## NiAgCu4Al2 [R3m], uniaxial strain ε = +0.8% along [11-20]
EAM (force field) results
energy relative to the unstrained structure: -0.099 meV atom⁻¹
uniaxial stress σ (positive in tension): -0.156 GPa

## GeSi2O6 [C2], uniaxial strain ε = +1.6% along [100]
LDA results
remark: doubtful
orientationally averaged effective hole mass (harmonic average): 2.986 m0

## TaNbO5 [P2/m], -0.5% biaxial strain parallel to (010)
PET-OMAD-S+D3(BJ) (machine-learned potential) results
volume: 12.0 A^3/atom

## Bi [P4/nmm], at a pressure of 4.5 GPa
r2SCAN results
volume: 31.9 A^3/atom
lab value: Bi (R-3m) at ambient pressure: volume = 34.99 Å³/atom (4 K, diffraction)

## GeSnN2 [R-3m]
optB88-vdW results
volume: 13.7 A^3/atom

## InAlP2 [P-4m2], +0.8% biaxial strain parallel to (001)
PW91 results
remark: without LO-TO splitting
highest Γ-point phonon frequency: 402 cm⁻¹

## Ru6PdNiSi4 [Pm], -1.5% biaxial strain parallel to (001)
PBE results
mean density of states in a window of roughly ±0.4 eV centred on EF: 0.803 states/eV per atom
energy relative to the unstrained structure: 5.540 meV atom⁻¹
⟨σ∥⟩ (tension positive): -4.485 GPa

## Mg2AsBr [R-3m], +1% biaxial strain in the (10-10) plane
LDA results
theoretical bandgap energy: 0.40 eV

## NiAlF5 [C2/m], +1.6% biaxial strain parallel to (001)
PBEsol results
largest atomic spin magnetic moment: 1.704 μB
⟨σ∥⟩ (tension positive): 4.163 GPa

## In2AlSb3 [I-4m2]
LDA results
remark: doubtful: the gap is so narrow that the bands may be inverted
conduction-band effective mass: 0.02 m0

## BaZrGe2O7 [Imma]
SevenNet-l3i5+D3(BJ) (machine-learned potential) results
volume: 12.0 A^3/atom

## Ta2WCN2 [P-6m2]
PBEsol results
volume: 10.6 A^3/atom

## CaF2 [Fm-3m], +3% uniaxial strain along [001]
PBE+D2 results
average ε∞: 2.275
lab value: unstrained CaF2 (fluorite, Fm-3m): electronic permittivity = 2.044 (200 K)

## MgO, nanosheet
HSE06 results
theoretical smallest direct gap: 4.898 eV

## RuMoCN [P3m1]
r2SCAN results
volume: 10.1 A^3/atom

## zinc-blende SiGe [F-43m]
PET-OMat-S (machine-learned potential) results
estimated Vickers hardness (empirical correlation): 8.039 GPa
longitudinal sound velocity vl (polycrystalline): 6.135 km/s
polycrystalline transverse sound velocity: 3.739 km/s
Debye temperature from elastic wave velocities: 439.1 K

## MnZnS2 [P-3m1]
r2SCAN results
remark: not the ground state
largest atomic spin magnetic moment: 4.374 μB

## YScAlN3 [Imm2], +3.6% biaxial strain in (001), no Poisson relaxation
PBEsol results
orientationally averaged effective hole mass (harmonic average): 0.434 m0
energy relative to the unstrained structure: 40.61 meV atom⁻¹
⟨σ∥⟩ (tension positive): 14.83 GPa

## EuGa4 [I4/mmm], +4.5% biaxial strain in the (001) plane, other dimensions held
PBE results
magnetic moment per atom: 1.38 μB per atom
lab value: unstrained EuGa4 (BaAl4-type tetragonal, I4/mmm): saturation moment per atom = 1.4 μB (single crystal, in a saturating field, 2 K, isothermal magnetisation)

## zinc-blende ZnS
Stillinger-Weber (force field) results
B0: 79 GPa
lab value: bulk modulus = 77 GPa (zincblende, low-temperature limit)

## TaReS2Te2 [P-6m2]
PBE results
mean density of states in a window of roughly ±0.2 eV centred on EF: 0.565 states/eV per atom

## 3R-MoTe2
GW (G₀W₀@PBE) results
theoretical bandgap energy: 1.00 eV
lab value: MoTe2 (2H (alpha), P63/mmc): band gap = 0.96 eV (77 K, scanning tunneling spectroscopy)

## Pd
AM05 results
B0: 207 GPa
lab value: bulk modulus = 195 GPa (corrected for zero-point effects)

## rock-salt LiCl, uniaxial strain ε = -2% along [111]
r2SCAN results
remark: doubtful
lowest Γ-point phonon frequency excluding acoustic modes (imaginary reported as negative): 195.8 cm⁻¹